Computed values

We ran r²SCAN on NaSc2BiO6 (space group R3) (remark: doubtful) and found that its orientationally averaged effective hole mass (harmonic average) is 4.949 mₑ.

We ran r²SCAN on rhombohedral KSrSCl (space group #160) (remark: without LO-TO splitting) and found that its highest optical phonon frequency at Γ is 224 1/cm.

When wurtzite ZnTe is calculated with LDA, the calculated bandgap energy is 1.38 eV. When ZnTe (P63mc) is measured, the band gap is 2.3 eV (nanostructure, micro-photoluminescence of single nanowires at room temperature).

We ran PBEsol on LaLiOSe (space group P4/nmm) and found that its calculated E<sub>g</sub> (direct) is 2.728 eV.

When tetragonal Ti<sub>4</sub>Co<sub>2</sub>AlGa<sub>5</sub> (space group #107) is calculated with r²SCAN, the electronic density of states near the Fermi level (within about 0.4 eV) is 0.615 states/eV per atom, the spin polarization near the Fermi level is -7.09 %, the maximum zone-centre vibrational frequency of the computational cell is 344.3 1/cm, the largest on-site spin moment is 0.736 Bohr magnetons and the enthalpy of mixing ΔH<sub>mix</sub> from the P4/mmm end members Ti<sub>2</sub>CoAl<sub>3</sub> and Ti<sub>2</sub>CoGa<sub>3</sub> is -14.14 meV/atom.

When monoclinic Mo<sub>3</sub>S<sub>3</sub>Se<sub>2</sub>Te (space group #8) (+1.5% biaxial strain in the (001) plane) is calculated with MACE-MPA-0+D3(BJ) (machine-learned potential), the strain energy is 6.209 meV/atom and the mean biaxial stress (tension positive) is 3.212 GPa.

When orthorhombic VTi<sub>3</sub>C<sub>4</sub> (space group #65) is calculated with LAK, the volume is 10.0 Å³ per atom.

When orthorhombic GeTe (space group #36) (on the lattice of SiTe) is calculated with r2SCAN+rVV10, the average nearest-neighbour interatomic distance is 2.524 Å and the average nearest-neighbor distance at the 4-coordinate Ge site is 2.524 Å.